## alpha-quartz GeO2 (0001) in P3_221, 7.6 Å thin film
HSE06@PBE results
IP: 9.6 eV

## zinc nickel oxide (ZnNi3O4) in Pm-3m
LDA (VWN) results
remark: not the ground state
electronic DOS in a window of about ±0.4 eV centered on the Fermi energy: 0.731 states/eV per atom
largest atomic spin magnetic moment: 0.000 Bohr magnetons

## copper iridium oxide (CuIrO3) in R-3c
LDA results
electronic DOS in a window of about ±0.4 eV centered on the Fermi energy: 0.747 states/eV per atom

## fluorite-type AuIn2 (110), 11.6 Å thin film
r2SCAN results
remark: doubtful
electronic DOS in a window of about ±0.2 eV centered on the Fermi energy: 0.388 states/eV per atom

## Rb2HfI3Cl3 in Fmm2
PBE results
remark: doubtful
electron effective mass m*: 1.49 m_0

## ordered Ge0.5Si0.5O2 in Cmmm, Sn_Ge center, 1 in every 4 substituted
HSE06@PBE results
computed largest spacing between adjacent energy levels near the Fermi level: 4.327 eV
computed ε(lowest unoccupied) − ε(highest occupied): 4.327 eV

## ordered Hf0.5Ti0.5Si2 in F222, neutral V_Hf center, 36-atom simulation cell
r2SCAN results
electronic DOS in a window of about ±0.4 eV centered on the Fermi energy: 0.371 states/eV per atom

## K2GeAs2 in Ibam, neutral Li_i center, 30-atom simulation cell
PBEsol results
largest displacement of a host atom: 0.488 angstrom

## Au3In in Pmmn, (100) surface, 7.1 Å film
PET-OMAD-S (machine-learned potential) results
γ_surf: 0.8 J/m^2

## ordered Sb2S1.5Te1.5 (010) in Cm, 6.1 Å thin film
PBEsol results
mean nearest-neighbour (NN) spacing: 2.598 angstrom
film thickness measured between the outermost atomic centers: 6.138 angstrom
minimum atomic pair distance r_min: 2.345 angstrom

## ZrSiO4 in I-4m2, (100) surface, 5.6 Å film
RPBE results
remark: doubtful: it includes the strain energy of another functional's geometry
γ_surf: 0.4 J/m^2

## aluminum chloride (AlCl3) in C2/m, two-dimensional structure, 5-layer stack
PBE0@PBE results
EA: 1.7 eV

## scandium copper aluminum oxide (ScCu2AlO4) in P-3m1, (11-20) surface plane, 6.0 Å thin film
AM05 results
EA: 2.4 eV

## ordered Ge0.25Si0.75 in P3m1, P_Ge center, 1-in-9 doping, with -1.5% equibiaxial strain parallel to (0001)
PET-OMat-S (machine-learned potential) results
substitutional energy: -0.1 eV

## ordered Sn0.75Si0.25 in Imm2
PBEsol results
Sn–neighbour distance averaged over the 4 closest atoms: 2.746 angstrom

## B1 CaSe, Cu_Ca center, 1 in every 16 substituted
LDA results
computed largest spacing between adjacent energy levels near the Fermi level: 1.671 eV
computed ε(lowest unoccupied) − ε(highest occupied): 0.000 eV
measured: undoped CaSe (Fm-3m): band gap = 3.85 eV

## PtPdSi2 in Pmn21, (100) surface, 3.5 Å film
PBEsol results
γ_surf: 1.4 J/m^2

## wurtzite AlN in P6_3mc
WC results
computed bandgap: 4.2 eV
measured: band gap = 6.2 eV (adamantine, 300 K)

## Re-Ru compound ReRu3 in P6_3/mmc, (0001) surface plane, 6.5 Å thin film
RPBE results
remark: doubtful: it includes the strain energy of another functional's geometry
γ_surf: 2.6 J/m^2

## Li4MnFe3As4O16 in Pm
PBE+U results
remark: not the ground state
magnetic moment: 0.6 μ_B/atom

## Ni-Ag compound NiAg in P-6m2
PET-OMat-S (machine-learned potential) results
atomic volume: 14 Å³/atom

## Si5C3 in P-43m
PBEsol results
D_calc: 2.934 g/cm3
mean nearest-neighbour (NN) spacing: 1.986 angstrom
lattice parameter along the a axis: 4.640 angstrom
C–neighbour distance averaged over the 4 closest atoms: 1.959 angstrom

## 3C-SiC in F-43m, neutral C_i center, supercell size: 54 atoms, chemical potential limit: C-rich
PBE+D3(BJ) results
remark: doubtful: it includes the strain energy of another functional's geometry
E_f: 7.0 eV

## NiAl in C2/m
SevenNet-0 (machine-learned potential) results
atomic volume: 13 Å³/atom
measured: NiAl (Pm-3m): volume = 11.96 Å³/atom (diffraction)

## magnesium zinc oxide (Mg2ZnO3) in P2/m, Li_Zn center, 1 in every 8 substituted
PBE+D3(BJ) results
total spin moment m_s of the cell: 0.916 Bohr magnetons
largest atomic spin magnetic moment: 0.065 Bohr magnetons

## KZnAs in P63/mmc, neutral As-on-Zn antisite, 24-atom cell
PBEsol results
remark: doubtful: the moment doesn't fit the electron count, so bands are partly filled on this k-mesh
computed ε(lowest unoccupied) − ε(highest occupied): 0.000 eV

## hafnium zirconium molybdenum boride (HfZr2MoB8) in Pmmm
PBEsol results
bulk modulus K: 270 GPa

## Ru-Ga compound Ru3Ga4 in P-1, neutral V_Ga center (6-fold site), 35-atom simulation cell
PBE results
electronic DOS in a window of about ±0.4 eV centered on the Fermi energy: 0.729 states/eV per atom

## TiSi2, (001) film, about 11 Å thick, with Zr for the outermost Ti
PBE results
electronic DOS in a window of about ±0.2 eV centered on the Fermi energy: 0.468 states/eV per atom

## BN in P-6m2, two-dimensional structure, 2-layer stack
PBE0 results
computed minimum direct band gap: 6.670 eV
measured: BN (hexagonal (layered), P63/mmc): smallest direct gap = 6.42 eV (film, 300 K, photocurrent excitation spectroscopy)

## Ga3Sb2P (010) in Imm2, 18.7 Å thin film
r2SCAN results
IP: 4.7 eV

## lanthanum manganese cobalt germanide (La4Mn7CoGe4) in R3m
PET-OMat-S (machine-learned potential) results
atomic volume: 19 Å³/atom